Computed values

With PBE0@PBE, we obtain for ordered In0.5Ga0.5P (space group P3m1, trigonal) (strained +3.6% in shear between [1-100] and [11-20]) a calculated E_g^dir of 2.007 eV. As measured, unstrained In0.5Ga0.5P (alloy, F-43m) has a band gap of 1.9 eV (298 K, direct, disordered, lattice-matched to GaAs, spectroscopic ellipsometry).

Calculations on a two-dimensional crystal of ordered W0.5Mo0.5Se2 (+1.5% in-plane uniaxial strain perpendicular to the shortest lattice vector) with PBEsol yield a VBM depth below vacuum of 5.28 eV.

Calculations on Ti4CoNi3Si4 (space group Pm, monoclinic) (biaxially strained by -2% in the (001) plane) with PBE yield a largest Si–ligand distance in the first coordination shell of 2.608 Å and an out-of-plane strain normal to (001) of 1.564 %.

With revPBE, we obtain for a sheet of Al2SeS (remark: doubtful) an E_vac − E_CBM of 3.90 eV.

With SevenNet-l3i5 (machine-learned potential), we obtain for SnGe2O6 (space group C222) a lowest optical phonon frequency at Γ (imaginary shown as negative) of -112.6 cm-1.

Calculations on Li5NCl2 (space group R-3m, rhombohedral) with PET-MAD-S 1.6+D3(BJ) (machine-learned potential) yield a lowest optical phonon frequency at Γ (imaginary shown as negative) of 112.4 cm-1.

With PBEsol, we obtain for LaFeSi (space group P4/nmm, tetragonal) (under uniaxial strain of -4.5% in the [001] direction) a DOS within ~0.2 eV of E_F of 0.850 states/eV per atom, a total energy per atom referenced to zero strain of 8.654 meV/atom and an applied uniaxial stress (σ > 0 for tension) of -3.509 GPa.

With PBEsol, we obtain for ordered W0.5Mo0.5 (space group Cmmm, orthorhombic) (biaxially strained by +2.4% in the (100) plane) a DOS within ~0.2 eV of E_F of 0.559 states/eV per atom, a ⟨v_F⟩ of 7.379 10⁵ m/s, a total energy per atom referenced to zero strain of 29.15 meV/atom and an avg. in-plane stress (+ = tension) of 12.39 GPa.

With PBE, we obtain for Ge3C (space group P-4m2, tetragonal) (biaxially strained by -2.4% in the (110) plane) a calculated E_gap of 0.00 eV.

With LDA, we obtain for CoAg4 (space group P-1, triclinic) a net magnetic moment μ of 0.00 μB per atom.

Calculations on a two-dimensional crystal of PbSnO2 with WC (remark: doubtful) yield a VBM depth below vacuum of 5.69 eV.

With r2SCAN+D3(BJ), we obtain for Al3B5As8 (space group P3m1) a ΔE_f of 0.18 eV per atom.

With PBE, we obtain for Li2Fe2PAs (space group P4mm) (spins alternating (110) planes) a V/N of 14.0 Å³ per atom.

With HSE06@PBE, we obtain for WSeTe (space group R3m, rhombohedral) a calculated E_gap of 1.12 eV.

With PBEsol, we obtain for ZrO2 (space group Pca21) a G_VRH of 104.4 GPa, a Young's modulus (Voigt–Reuss–Hill average) of 268.6 GPa, an isotropic Poisson ratio (VRH) of 0.286, a polycrystalline longitudinal elastic wave velocity v_l of 7.569 km/s and a transverse wave speed c_T in a polycrystalline solid of 4.144 km/s. Measurements on ZrO2 (monoclinic, P21/c) find a shear modulus of 97 GPa (polycrystal, extrapolated to zero porosity). Measurements on ZrO2 (phase not stated) find a Young's modulus of 190 GPa (298 K), a Poisson's ratio of 0.31 (ceramic, sintered), a longitudinal speed of sound of 7020 m/s, or 7.02 km/s (ceramic, sample density 5.70 g/cm3) and a transverse speed of sound of 3.66 km/s (ceramic, sample density 5.70 g/cm3).

Calculations on PbSi5C3Ge3 (space group P3m1) (+0.75% uniaxial strain along [1-100]) with PBE yield a DOS within ~0.4 eV of E_F of 0.103 states/eV per atom.

Calculations on Ge3Si3N8 (space group C2) (-2% biaxial strain in the (010) plane) with PBEsol yield an a-axis length of 9.182 Å, a cell length b of 6.792 Å, a unit-cell parameter c of 6.447 Å, a mass density of 4.793 g/cm³, a mean nearest-neighbor separation of 1.754 Å and a minimum distance from N to its nearest neighbors of 1.721 Å.

Calculations on ZrSnHf2Si4O16 (space group Immm, orthorhombic) (biaxially strained by -2.4% in the (001) plane) with PET-MAD-S 1.6 (machine-learned potential) yield a total energy per atom referenced to zero strain of 17.82 meV/atom and an avg. in-plane stress (+ = tension) of -12.28 GPa.

With PET-OMAD-S (machine-learned potential), we obtain for hcp K (space group P63/mmc) a V/N of 71.0 Å³ per atom. In the lab, K (Im-3m) shows a volume of 72.23 Å³/atom (78 K, diffraction).

With PET-OMat-S (machine-learned potential), we obtain for Zr4Al2CN (space group P-3m1) a V/N of 17.0 Å³ per atom.

Calculations on PbCuTe2 (space group P4/mmm, tetragonal) with PBEsol yield an a-axis length of 4.265 Å, a unit-cell parameter c of 5.897 Å, a mass density of 8.143 g/cm³ and a mean nearest-neighbor separation of 2.948 Å.

Calculations on SiP2O7 (space group P63/m, hexagonal) (biaxially strained by +1.5% in the (0001) plane) with PBEsol yield a lowest optical phonon frequency at Γ (imaginary shown as negative) of 89.85 cm-1.

With SCAN, we obtain for beta-Si3N4 (initialized in the P63 phase) a calculated E_g^dir of 5.093 eV. In experiments on Si3N4 (c (cubic), Fd-3m), the band gap is 4.8 eV.

Calculations on Hf2CSi (space group R-3m) (+2% biaxial strain in the (0001) plane, other dimensions held) with SevenNet-0 (machine-learned potential) yield a total energy per atom referenced to zero strain of 13.25 meV/atom and an avg. in-plane stress (+ = tension) of 6.466 GPa.

With r2SCAN+D3(BJ), we obtain for InI (space group Cmcm, orthorhombic) (under uniaxial strain of +1.6% in the [010] direction) a directionally averaged hole effective mass (harmonic mean) of 0.282 mₑ.

With PET-MAD-S 1.6 (machine-learned potential), we obtain for InBNSb (space group P3m1, trigonal) (biaxially strained by -1.2% in the (0001) plane) (remark: without LO-TO splitting) an ω_max(Γ) of 874 cm-1.

With PBEsol, we obtain for WMoO6 (space group P21) (+2.25% shear strain between [100] and [010]) (remark: doubtful) a largest O–ligand distance in the first coordination shell of 1.912 Å.

Calculations on TaW (space group P2/m) (-0.5% uniaxial strain along [100]) with PBEsol yield a DOS within ~0.2 eV of E_F of 0.738 states/eV per atom, a total energy per atom referenced to zero strain of 0.285 meV/atom and an applied uniaxial stress (σ > 0 for tension) of -1.025 GPa.

With LDA, we obtain for WHfS3Se (space group P3m1, trigonal) a V/N of 19.2 Å³ per atom.

Calculations on Co2PtPd2Ni3 (space group Pmm2, orthorhombic) with PBEsol yield an a-axis length of 3.596 Å, a cell length b of 3.686 Å, a unit-cell parameter c of 7.346 Å, a mass density of 11.97 g/cm³, a mean nearest-neighbor separation of 2.532 Å and a minimum distance from Ni to its nearest neighbors of 2.515 Å.

With PBE, we obtain for PbGe2SnTe5 (space group P3m1, trigonal) (P3m1 configuration, 40% heteroatomic pairs) (remark: doubtful: it includes the strain energy of another functional's geometry) a relative energy vs. the P3m1 ordering with 20% heteroatomic pairs of 3.937 meV/atom.

Calculations on Sc2YN3 (space group Immm, orthorhombic) with r2SCAN (remark: doubtful) yield a CBM effective mass of 0.23 mₑ.